r²SCAN predicts that monoclinic Hf7Si (space group P21/m) has a V/N of 21 Å³/atom.
r²SCAN gives orthorhombic VCoP (space group Pnma) a V/N of 11 Å³/atom.
r²SCAN predicts that rhombohedral Mn3Rh4Ge (space group R-3m) has a V/N of 14 Å³/atom.
r2SCAN+U gives monoclinic Ru2VO5 (space group C2/c) a V/N of 10 Å³/atom.
r²SCAN gives orthorhombic CaMnTiN3 (space group Pmmn) a V/N of 12 Å³/atom.
r²SCAN predicts that cubic Ba3SrSc2Os2O12 (space group Pn-3m) has a V/N of 13 Å³/atom.
r2SCAN+U+rVV10 gives orthorhombic CoWO3(SeO4) (space group Pmn21) a V/N of 13 Å³/atom.
r²SCAN gives Mo2SiO5 (space group I41/amd) a V/N of 12 Å³/atom.
r²SCAN predicts that monoclinic Cs5GeO3(NH)(NH2) (space group C2/m) has a V/N of 22 Å³/atom.
r²SCAN gives orthorhombic YGa3N4 (space group Pmn21) a V/N of 13 Å³/atom.
r2SCAN+rVV10 predicts that rhombohedral SbAs (space group R-3m) has a V/N of 26 Å³/atom.
r²SCAN gives Sc2In2N3 (space group P-3m1) a V/N of 14 Å³/atom.
r2SCAN+rVV10 gives monoclinic ZnSnS (space group P21) a V/N of 25 Å³/atom.
r²SCAN gives rhombohedral ScZrTa3WC4 (space group R3m) a V/N of 13 Å³/atom.
r2SCANh predicts that tetragonal Li2Ni5MnO8 (space group P4122) has a V/N of 9 Å³/atom.
Experimentally, NaSiBO4 (P63) has a volume of 10.25 Å³/atom (diffraction). r²SCAN predicts that hexagonal NaSiBO4 (space group P63) has a V/N of 10 Å³/atom.
r²SCAN gives orthorhombic Sr4AlTaO8 (space group Cmmm) a V/N of 14 Å³/atom.
r2SCAN+rVV10 gives triclinic NiAgZnBi2 (space group P1) a V/N of 23 Å³/atom.
r2SCAN+U gives Cu3NiO6 (space group P21/c) a V/N of 9 Å³/atom.
r²SCAN predicts that monoclinic Zn2HfGeO6 (space group P21/c) has a V/N of 12 Å³/atom.
r²SCAN gives tetragonal Li3Be2(PO4)F4 (space group I-4) a V/N of 10 Å³/atom.
r2SCAN+U predicts that hexagonal MnRhO3 (space group P63/mmc) has a V/N of 11 Å³/atom.
r2SCAN+U predicts that orthorhombic AgNiFeTiO5 (space group Pmn21) has a V/N of 12 Å³/atom.
r2SCAN+rVV10 gives orthorhombic Sr5P2O2 (space group Pbam) a V/N of 24 Å³/atom.